DFT results

We ran GGA-PBEsol on Ba1 Fe2 O1 S2 (Pmmn, #59) and found that its density of states N(E) averaged over approximately E_F ± 0.4 eV is 0.632 states/eV per atom and its largest atomic spin magnetic moment is 2.986 Bohr magnetons. As measured, Ba1 Fe2 O1 S2 (Pmmn) has an ordered moment of 3.17 μB (for Fe, 1.8 K, neutron powder diffraction).

We ran GGA-PBEsol on Cu4 Sc3 Y1 (Im-3m, #229) and found that its density of states N(E) averaged over approximately E_F ± 0.4 eV is 0.775 states/eV per atom, its Voigt–Reuss–Hill shear modulus is 41.12 GPa, its Young's modulus (Voigt–Reuss–Hill average) is 107.3 GPa, its highest Γ-point phonon frequency of the simulation cell is 212.3 cm^-1, its energy of mixing ΔE_mix (reference states: YCu and ScCu, both in space group Pm-3m) is 23.39 meV/atom and its Voigt-Reuss-Hill Poisson ratio ν_VRH is 0.305.

When a neutral N interstitial in β-tin silicon (periodic cell with 32 atoms) is calculated with GGA-PBE, the density of states N(E) averaged over approximately E_F ± 0.4 eV is 0.370 states/eV per atom.

We ran r²SCAN on Li substituting for Cu in Cu (Fm-3m) (1 in 27) and found that its density of states N(E) averaged over approximately E_F ± 0.4 eV is 0.276 states/eV per atom.

When face-centered cubic silver is calculated with GGA-PBE, the density of states N(E) averaged over approximately E_F ± 0.4 eV is 0.284 states/eV per atom, the Voigt–Reuss–Hill shear modulus is 31.08 GPa, the Young's modulus (Voigt–Reuss–Hill average) is 84.25 GPa, the C11 is 115.6 GPa, the C12 is 87.69 GPa and the C44 is 52.72 GPa. Experimentally, it has a shear modulus of 30.3 GPa (293 K, isotropic aggregate), a Young's modulus of 79 GPa (fcc), a C11 of 124 GPa (single crystal, 300 K), a C12 of 92 GPa (fcc) and a C44 of 46.1 GPa (fcc, 298 K).

We ran GGA-PBE on a neutral Rh vacancy in TiRh3 (Pm-3m) (32-atom cell) and found that its density of states N(E) averaged over approximately E_F ± 0.4 eV is 0.937 states/eV per atom.

We ran GGA-PBEsol on a Nb-for-Mo substitution in C15 ZrMo2 (Fd-3m, #227) (6.25% Nb doping) and found that its density of states N(E) averaged over approximately E_F ± 0.4 eV is 0.654 states/eV per atom.

When S4 V1 W1 (P-6m2, #187) is calculated with r2SCAN+rVV10, the density of states N(E) averaged over approximately E_F ± 0.4 eV is 0.161 states/eV per atom, the spin polarization near the Fermi level is -38.06 % and the largest atomic spin magnetic moment is 0.957 Bohr magnetons.